DFT results

At the PET-OMAD-S (machine-learned potential) level, YIn2AlN4 (space group I-4m2) shows an atomic volume of 12.1 Å3/atom. At the WC level, a sheet of ZrSnS4 (+3% uniaxial strain in its plane, at right angles to a shortest lattice vector, other dimensions held) shows a computed minimum direct band gap of 0.762 eV. At the PET-MAD-S 1.6 (machine-learned potential) level, Al1 In1 Sb2 (space group P4̄m2, tetragonal) (strained +3% in shear between [001] and [110]) shows a strain energy per atom of 2.532 meV atom⁻¹ and a shearing stress (τ) of 0.863 GPa. At the DFT-PBE level, As2 Ga1 In3 P2 (space group R3m, rhombohedral) shows a K0 of 56 GPa. According to DFT-PBE, B1 C1 Pt3 Si3 (space group Amm2, orthorhombic) (remark: doubtful) has a D(E) averaged from about 0.2 eV below to about 0.2 eV above EF of 0.453 states/eV per atom. According to DFT (LDA), O2 Pb1 Sn1 (space group P4mm, tetragonal) (remark: without LO-TO splitting) has a highest optical phonon frequency at Γ of 455 1/cm. In the lab, unstrained Cd1 Se2 Zn1 (alloy, F-43m) shows a band gap of 2.1 eV (experimental value quoted from Adachi's 2009 compilation). At the HSE06@PBE level, Cd1 Se2 Zn1 (space group Cm, monoclinic) (-0.8% isotropic strain within the (001) plane) shows a computed energy gap of 1.79 eV. When Zn (P63/mmc) at ambient pressure is measured, the volume is 15.21 Å³/atom (diffraction). According to DFT-PBE, hexagonal close-packed zinc metal (5 GPa) has an atomic volume of 14.4 Å3/atom. According to r2SCAN+D3(BJ), InB5N5P (space group P3m1) has a ρ_calc of 3.807 g/cc, a nearest-neighbor distance averaged over all atoms of 1.649 Å, a lattice parameter along the a axis of 2.639 Å, a lattice constant c of 19.51 Å and an average distance from the In site to its 3 nearest neighbors of 2.216 Å. According to DFT-PBEsol, Cd1 Cu2 O4 Sn1 (space group P312, trigonal) (+1% isotropic strain within the (101̄0) plane) has an atomic volume of 13.9 Å3/atom. At the PET-OMAD-S (machine-learned potential) level, Ba1 O6 Pb1 Ti2 (space group P4/mmm, tetragonal) shows an atomic volume of 12.3 Å3/atom. According to DFT-PBE, β-lithium orthophosphate (space group Pmn2₁, orthorhombic) (uniaxial strain ε = +0.8% along [001]) has a d_max from Li to its first coordination shell of 2.035 Å and a mean transverse strain ε_trans of -0.162 %.